Calculated properties

With r2SCAN meta-GGA, we obtain for the (102) face of tetragonal barium lanthanum zinc sulfide (BaLa$_{2}$ZnS$_{5}$) (I4/mcm) (La-terminated, with S beneath) a calculated surface band gap of 1.86 eV.

With HSE06 hybrid DFT, we obtain for the (01$\bar{1}$2) face of rhombohedral cobalt tin telluride (Co$_{2}$Sn$_{3}$Te$_{3}$) (R$\bar{3}$) (terminated by a half layer of Sn, with 2 Te beneath, from the bulk band edges) an ionisation energy of 4.95 eV.

With r2SCAN+U, we obtain for mullite-type Bi$_{2}$Fe$_{4}$O$_{9}$ an atomic volume of 13.7 Å3/atom. Experimentally, Bi2Fe4O9 (Pbam) has a volume of 13.43 Å³/atom (diffraction).

With r2SCAN+rVV10, we obtain for the (001) face of monoclinic barium titanium sulfide (Ba$_{2}$TiS$_{4}$) (P2$_{1}$/m) (Ba-terminated, with S beneath, from the bulk band edges) an ionisation energy of 4.64 eV.

Calculations on the (100) surface of Mg3CdTe4 (P-4m2) (ending in Mg2Te2 over MgCdTe2, from the bulk band edges) with HSE06 hybrid DFT yield a conduction band minimum below the vacuum level of 3.37 eV.

Calculations on Si vacancy in AlSiSe3 (P-31m) (in the growth that favours it most) with r2SCAN+rVV10 with HSE06 band edges (remark: further charges may be stable) yield a formation energy (E$_{F}$ = E$_{g}$/2) of 1.70 eV.

Calculations on a (010)-oriented monoclinic PZT 75/25 surface (Cm) (terminated by a half layer of Pb$_{2}$Zr$_{2}$O$_{2}$, with O beneath) with r2SCAN meta-GGA yield a depth of empty surface states below the conduction band minimum of 0.16 eV and a direction-averaged surface stress (tensile positive) of 1.1 N/m.

Calculations on a (001)-oriented tetragonal La-Au-In compound LaAu$_{3}$In$_{4}$ surface (P4/mmm) (terminated by 2 In, with Au beneath) with r2SCAN meta-GGA yield an electron work function of 4.12 eV.